Pt-Co-Cu compound PtCoCu2 in R3m, No. 160 | GGA-PBEsol | theoretical density: 12.86 g cm⁻³ | avg. NN distance r_NN: 2.523 angstrom | cell parameter a: 2.616 angstrom | lattice constant c: 24.90 angstrom | ⟨d⟩ from the Co site to its 12 NNs: 2.583 angstrom
ScLuSi2O7 in C2, No. 5, +3% biaxial strain in the (001) plane, other dimensions held | GGA-PBEsol | strain-induced change in total energy: 22.14 meV per atom | average of the two in-plane principal stresses (tension taken as positive): 9.753 GPa
Ag2PbO2 in C2/c | GLLB-SC (remark: doubtful) | m_h* (harmonic average over directions): 1.182 m_e
titanium digermanide in P6/mmm, No. 191 | GGA-PBE | mean atomic volume: 16.8 Å³ per atom [measured: TiGe2 (Fddd): volume = 15.97 Å³/atom (diffraction)]
Ag-Co compound AgCo3 in Pm-3m, No. 221 | GGA-PBEsol (remark: doubtful: it includes the strain energy of another functional's geometry) | ΔH_f: 0.37 eV per atom
cobalt nickel silicide (Co2NiSi6) in I4/mmm, No. 139, +2% uniaxial strain along [110] | GGA-PBE | N(E) within ~0.2 eV of E_F: 0.254 states/eV per atom | strain-induced change in total energy: 2.102 meV per atom | uniaxial stress (+ tensile, − compressive): 2.337 GPa
ordered Sn0.5Ge0.5Se0.5Te0.5 in P4mm, No. 99, -1.5% uniaxial strain along [100] | GGA-PBE | mean atomic volume: 29.1 Å³ per atom
Ti-Sn compound Ti2Sn in P6_3/mmc, No. 194, at 5 GPa | GGA-PBE | mean atomic volume: 17.9 Å³ per atom [measured: Ti2Sn (P63/mmc) at ambient pressure: volume = 17.81 Å³/atom (diffraction)]